{"compound": "rhombohedral LiAsSe₂", "space_group": "R3̄m, #166", "method": "PBEsol+D3(BJ)", "mean electron effective mass [m_e]": 0.17}
{"compound": "orthorhombic In₄AlP₄As", "space_group": "Imm2, #44", "method": "LDA", "lowest optical phonon at the zone centre (negative if imaginary) [cm⁻¹]": 47.99}
{"compound": "orthorhombic CdMgHg₂STe₃", "space_group": "Aem2, #39", "method": "PBE", "volume [Å³/atom]": 33.3}
{"compound": "trigonal Sc₂CS", "space_group": "P3m1, #156", "method": "PBE", "formation energy [eV/atom]": -0.93}
{"compound": "Ge3CdS2Te2", "space_group": "P4/mmm", "method": "PET-MAD-S 1.6 (machine-learned potential)", "formation energy [eV/atom]": -0.12}
{"compound": "GaS", "system": "atomically thin sheet", "method": "PBEsol", "mean electron effective mass [m_e]": 0.21}
{"compound": "La4N2O3", "space_group": "P-6m2", "system": "at 3 GPa", "method": "PET-OMat-S (machine-learned potential)", "volume [Å³/atom]": 17.8}
{"compound": "monoclinic GaAl₃Sb₂As₂", "space_group": "Pm, #6", "system": "ε_[010] = +1%, uniaxial", "method": "r2SCAN", "lowest optical phonon at the zone centre (negative if imaginary) [cm⁻¹]": 56.51}
{"compound": "tetragonal Hf₂TiVN₄", "space_group": "P4mm, #99", "system": "ε_[100] = -2.4%, uniaxial", "method": "revTPSS", "density of states within about 0.2 eV of the Fermi level [states/eV per atom]": 0.489}
{"compound": "monoclinic Li₂Mn₃VO₈", "space_group": "C2/m, #12", "method": "PBE", "mean distance from the V site to its 6 nearest neighbours [Å]": 1.980}
{"compound": "trigonal TiPtSe₂Te₂", "space_group": "P3m1, #156", "system": "ε_biax = +1.5% in the (0001) plane, all other strains zero", "method": "PBE+D3(BJ)", "mean distance to the nearest neighbour [Å]": 2.628, "shortest distance from Ti to its first shell of neighbours [Å]": 2.579, "longest distance from Ti to its first shell of neighbours [Å]": 2.822}
{"compound": "hexagonal CrVS₄", "space_group": "P6̄m2, #187", "system": "under biaxial strain of -1.5% in the (0001) plane", "method": "PBE+D3(BJ)", "net magnetic moment [μB/atom]": 0.09}
{"compound": "monoclinic Sr₃Ge₂As₄", "space_group": "P2₁/c, #14", "system": "ε_biax = +2% in the (001) plane, all other strains zero", "method": "PBEsol", "mean distance to the nearest neighbour [Å]": 2.687, "shortest distance from Sr to its first shell of neighbours [Å]": 3.124, "longest distance from Sr to its first shell of neighbours [Å]": 3.737}
{"compound": "Bi₂InSbTe₆", "system": "atomically thin sheet", "method": "HSE06@PBE", "theoretical smallest direct gap [eV]": 1.240}
{"compound": "monoclinic Ir₃Ni₃Cd₈", "space_group": "C2/m, #12", "system": "under biaxial strain of +1.6% in the (010) plane", "method": "PBE", "lattice constant a [Å]": 9.612, "lattice constant b [Å]": 4.264, "lattice constant c [Å]": 13.00, "density [g/cm³]": 10.86, "mean distance to the nearest neighbour [Å]": 2.678, "shortest distance from Ni to its first shell of neighbours [Å]": 2.528}
{"compound": "Pb2SnTiO6", "space_group": "P4/mmm", "method": "LDA", "remark": "doubtful", "mean electron effective mass [m_e]": 0.68}
{"compound": "trigonal IrCo₂", "space_group": "P3m1, #156", "system": "ε_[11̄00] = +1%, uniaxial", "method": "PBE", "volume [Å³/atom]": 12.5}
{"compound": "monoclinic TaNb₃P₄", "space_group": "C2, #5", "method": "PET-OMAD-S (machine-learned potential)", "bulk modulus [GPa]": 183}
{"compound": "trigonal CdZn₂S₃", "space_group": "P3m1, #156", "system": "under biaxial strain of +1.2% in the (0001) plane", "method": "PBE", "lattice constant a [Å]": 3.999, "lattice constant c [Å]": 9.709, "density [g/cm³]": 4.190, "mean distance to the nearest neighbour [Å]": 2.391, "shortest distance from S to its first shell of neighbours [Å]": 2.348, "longest distance from S to its first shell of neighbours [Å]": 2.557}
{"compound": "monoclinic LiAg₇O₄", "space_group": "C2/m, #12", "system": "under biaxial strain of +1.5% in the (100) plane", "method": "PBEsol", "volume [Å³/atom]": 16.5}
{"compound": "Ge2SSe", "space_group": "P21/c", "method": "optB88-vdW", "mean electron effective mass [m_e]": 0.31}
{"compound": "cubic SnAg₂Cu", "space_group": "Fm3̄m, #225", "system": "under 12 GPa pressure", "method": "LDA", "remark": "doubtful", "mean Fermi velocity [10⁵ m/s]": 12.92}
{"compound": "orthorhombic Ag₂Ta₂P₃Cl₃", "space_group": "Amm2, #38", "method": "MACE-MPA-0 (machine-learned potential)", "volume [Å³/atom]": 19.5}
{"compound": "LiBiO3", "space_group": "R-3c", "system": "at 7.5 GPa", "method": "r2SCAN", "remark": "doubtful", "hole mass (harmonic mean over directions) [m_e]": 2.254}
{"compound": "Sn4Se3Te", "space_group": "Pm", "system": "on the lattice of Ge4Se3Te", "method": "rev-vdW-DF2", "mean distance to the nearest neighbour [Å]": 2.762, "mean distance from the Sn site to its 3 nearest neighbours [Å]": 2.807}
{"compound": "tetragonal InGaAl₂N₄", "space_group": "I4̄, #82", "method": "r²SCAN+D3(BJ)-ATM", "lowest optical phonon at the zone centre (negative if imaginary) [cm⁻¹]": 182.6, "mean electronic relative permittivity": 5.169, "long-wavelength refractive index (mean over directions)": 2.274, "birefringence (extraordinary less ordinary index)": -0.016}
{"compound": "wurtzite InSb", "space_group": "P63mc", "method": "LDA", "remark": "without LO-TO splitting", "highest zone-center phonon frequency [cm-1]": 186, "experimental value": "InSb (F-43m): highest zone-centre phonon 184.8 cm⁻¹"}
{"compound": "tetragonal PbCaVO₄", "space_group": "I4mm, #107", "method": "PBEsol", "density [g/cm³]": 6.853, "mean distance to the nearest neighbour [Å]": 2.057, "lattice constant a [Å]": 3.745, "lattice constant c [Å]": 12.52, "mean distance from the Pb site to its 9 nearest neighbours [Å]": 2.663}
{"compound": "tetragonal Ti₂CSe₂", "space_group": "I4/mmm, #139", "system": "with the lattice vectors of Ti₂CS₂", "method": "r²SCAN+rVV10", "mean distance to the nearest neighbour [Å]": 2.265, "mean distance from the Se site to its 4 nearest neighbours [Å]": 2.625}
{"compound": "hexagonal GeS", "space_group": "P6₃mc, #186", "method": "LDA (VWN)", "theoretical band gap [eV]": 0.85, "experimental value": "GeS (orthorhombic): band gap 1.6 eV (indirect)"}
{"compound": "cubic Fe", "space_group": "Im3̄m, #229", "system": "relaxed from bcc", "method": "LDA", "elastic constant C44 [GPa]": 153.4, "largest spin moment on one atom [μB]": 1.917, "experimental value": "C44 121.9 GPa (measured constants extrapolated to 0 K), ordered moment 2.2 μB (for Fe, polarized neutron diffraction)"}
{"compound": "monoclinic Ni₄BiB₃O₁₀", "space_group": "Cm, #8", "method": "PBE+U", "formation energy [eV/atom]": -1.93}